First-principles data

TaSc<sub>2</sub>LuO<sub>7</sub> in #20 by GGA-PBEsol => cell volume per atom 11.7 Å^3/atom
ZnMg<sub>5</sub>O<sub>6</sub> in #12, neutral O monovacancy (next to 5 Mg and 1 Zn), cell size N<sub>atoms</sub> = 36 by GGA-PBE => mean outward displacement of first-shell atoms from the defect site -0.025 Å, maximum atomic displacement in the host lattice 0.480 Å
WGeSi in #12 by WC => electronic density of states near the Fermi level (within about 0.2 eV) 0.189 states/eV per atom
Fe<sub>2</sub>MoHfSb<sub>2</sub> in #160, (11-20) face, 4.2 Å thick film by RPBE+U (remark: doubtful) => WF 3.97 eV
InAlPAs in Pmm2 by r²SCAN => cell volume per atom 24.2 Å^3/atom
WLiO<sub>3</sub> in #167 by r²SCAN => electronic density of states near the Fermi level (within about 0.4 eV) 0.280 states/eV per atom
distrontium copper trioxide in #71, (100) face, 5.3 Å thick film by PET-OMat-S (machine-learned potential) => surface energy σ 1.42 J/m^2
AlWN<sub>2</sub> in #156, (11-20) face, 6.0 Å thick film by SevenNet-0 (machine-learned potential) => surface energy σ 1.05 J/m^2
NaPdPSe4 in Fmmm, neutral P-on-Pd antisite, 28-atom cell by GGA-PBEsol (remark: doubtful: the moment doesn't fit the electron count, so bands are partly filled on this k-mesh) => total spin moment per cell 0.778 μ_B, largest single-site spin moment (m<sub>max</sub>) 0.155 μ_B
Hf<sub>2</sub>Si<sub>2</sub>PI in #99, neutral Si on the P site, 24-atom cell, chemical potentials of the pure elements by GGA-PBEsol => formation energy E<sub>f</sub> 1.49 eV
half-Heusler SnCuMg by LAK => electronic density of states near the Fermi level (within about 0.4 eV) 0.317 states/eV per atom
ordered Cd<sub>0.5</sub>Hg<sub>0.5</sub>S<sub>0.5</sub>Te<sub>0.5</sub> in #160 by MACE-MPA-0 (machine-learned potential) => G<sub>Hill</sub> 13.13 GPa, polycrystalline Young's modulus (Hill) 35.28 GPa, elastic modulus C<sub>11</sub> 61.11 GPa, elastic modulus C<sub>12</sub> 29.26 GPa, elastic modulus C<sub>13</sub> 24.21 GPa, elastic modulus C<sub>33</sub> 60.66 GPa
ZrO2 in P42/nmc by rigid-ion Morse (force field) (remark: doubtful) => cell volume per atom 11.0 Å^3/atom; vs observed: volume = 11.13 Å³/atom (diffraction)
ordered LiTa<sub>0.5</sub>Nb<sub>0.5</sub>O<sub>3</sub> in #148, (11-20) face, 10.3 Å thick film by GGA-PBEsol => electron affinity 3.88 eV
zinc blende boron monophosphide in #216 by GGA-PBE => highest Γ-point phonon frequency of the simulation cell 800.2 cm^-1
copper in #225, (001) face, 10.9 Å thick film by PBEsol+D3(BJ) => WF 4.33 eV; vs observed: work function = 4.59 eV (fcc, single crystal, (001) face)
zirconium, (0001) slab, thickness of about 13 Å, with substitution of the outermost Zr by Sc by BLYP => electronic density of states near the Fermi level (within about 0.2 eV) 1.263 states/eV per atom
LaIrGe3 in I4mm, (100) surface, 4.5 Å film by GGA-PBE => surface energy σ 0.99 J/m^2
wurtzite ZnTe in P63mc, (10-10) surface, 11.3 Å film by PW91 => electron affinity 3.73 eV; vs observed: ZnTe (F-43m): electron affinity = 3.5 eV (approximate value)
lithium tetrachlorogallate in #12 by r2SCAN+rVV10 => theoretical band gap 3.67 eV
Co2NiSi6 in P-3m1 by RPBE => electronic density of states near the Fermi level (within about 0.4 eV) 0.238 states/eV per atom
VTi<sub>5</sub>O<sub>10</sub> in #38, N substituting for O (site 1 of 6), 10% N substitution by GGA-PBEsol => electronic density of states near the Fermi level (within about 0.4 eV) 0.448 states/eV per atom, electron spin polarization in an energy window around E<sub>F</sub> 23.31 %, total spin moment per cell 2.36 μ_B, largest single-site spin moment (m<sub>max</sub>) 1.500 μ_B
Ni<sub>4</sub>Pt<sub>2</sub>CoMnMo<sub>8</sub> in #139 by PBE+rVV10L => electronic density of states near the Fermi level (within about 0.4 eV) 0.780 states/eV per atom, electron spin polarization in an energy window around E<sub>F</sub> 5.15 %, largest single-site spin moment (m<sub>max</sub>) 1.037 μ_B
GeHf<sub>3</sub>O<sub>8</sub> in #5, neutral O monovacancy (site 4 of 4), 24-atom cell, chemical potentials of the pure elements by MACE-MPA-0+D3(BJ) (machine-learned potential) => formation energy E<sub>f</sub> 4.80 eV